DFT results

crystal	space group	system	functional	remark	result	experiment
cubic Laves phase ZrCo₂	-	-	MACE-MPA-0 (machine-learned potential)	-	cell volume per atom 14 Å3/atom	volume = 13.89 Å³/atom (diffraction)
C₈H₆BrN₃O₂	P1̄, No. 2	-	HSE06+D3(BJ)	-	computed minimum direct band gap 4.009 eV	-
WPt5Pd2	Fmmm	-	DFT-LDA	doubtful: it includes the strain energy of another functional's geometry	formation enthalpy -0.2 eV/atom	-
La₃Sb₂Te	P3̄m1, No. 164	-	HSE06 hybrid DFT	-	bulk modulus K 56 GPa	-
Hf₂GaC	R3m, No. 160	at 8 GPa	HSE06 hybrid DFT	-	computed band gap 0.0 eV	-
Ba₄Bi₂S	I4/mmm, No. 139	at 4.5 GPa	GGA-PBEsol	doubtful: the gap is so narrow that the bands may be inverted	effective mass of electrons 0.29 mₑ	-
TiZr₂C₂	Immm, No. 71	-	GGA-PBEsol	-	ΘD (elastic) 579.2 K	-
Sc₃Ni₂Cd	P4/mmm, No. 123	-	PET-OMat-S (machine-learned potential)	-	softest optical mode frequency at q = 0 (negative if unstable) 76.98 cm^-1	-
MgMn₄SeTe₄	R3m, No. 160	-	DFT-LDA	doubtful: it includes the strain energy of another functional's geometry	formation enthalpy 0.2 eV/atom	-
HfWB₂	Amm2, No. 38	-	v2-sregTM	-	density of states within about 0.2 eV of the Fermi energy 0.170 states/eV per atom	-
Ga₂TeSe₄	I4/m, No. 87	+2% [001] uniaxial strain, lateral dimensions fixed	GGA-PBEsol	-	effective mass of electrons 0.19 mₑ	-
KCaHf₂O₆	Cmmm, No. 65	-	DFT-LDA	-	density of states within about 0.2 eV of the Fermi energy 0.674 states/eV per atom	-
Mg₅Se₄Te	I4/m, No. 87	-	GW (G₀W₀@r²SCAN)	-	computed band gap 2.8 eV	-
Ag₂PbTe₃	Cmc2₁, No. 36	at the lattice parameters of Ag₂GeTe₃	GGA-PBEsol	-	density of states within about 0.4 eV of the Fermi energy 0.618 states/eV per atom	-
MgGa₂Te₄	Ama2, No. 40	-	GGA-PBEsol	-	median of the energy distribution of optical transitions 3.641 eV; E − E(I4̄2m ordering) 13.84 meV per atom	-
CClF3	Cmc21	at 4 GPa	HSE12	-	computed band gap 9.3 eV	-
cristobalite-type PNO	I2₁2₁2₁, No. 24	-	HSE06+BSE	-	lowest direct exciton binding energy 1.160 eV; lowest optically allowed excitonic transition energy 6.021 eV; BSE refractive index at 589 nm 1.813	-
YInOS2	P4/nmm	-	GGA-PBEsol	-	computed minimum direct band gap 1.194 eV	-
TiSnSe₄O₁₂	P1̄, No. 2	-	r2SCAN meta-GGA	-	density 4.298 g/cc; mean distance to the closest neighbouring atom 1.739 Å; length of lattice vector a 4.796 Å; lattice constant b 6.803 Å; cell parameter along the c axis 8.474 Å; average distance from the Sn site to its 6 nearest neighbors 2.057 Å	-
Ti₂Rh₂Co₂ZnAl	Imma, No. 74	-	MACE-MPA-0 (machine-learned potential)	-	formation enthalpy -0.7 eV/atom	-
TiVAs	P6̄2m, No. 189	-	MS-B86bl	-	density of states within about 0.2 eV of the Fermi energy 0.330 states/eV per atom; degree of spin polarisation around EF -19.24 %; max. atomic spin moment ms 1.431 μB	-
NaAlAs	C2/m	-	PET-MAD-S 1.6 (machine-learned potential)	-	bulk modulus K 40 GPa	-
AlB₅N₅As	P6̄m2, No. 187	-	r²SCAN+rVV10	-	cell volume per atom 13 Å3/atom	-
Rb4NaInLi2Te4	I-42m	-	WC	-	effective mass of electrons 0.49 mₑ	-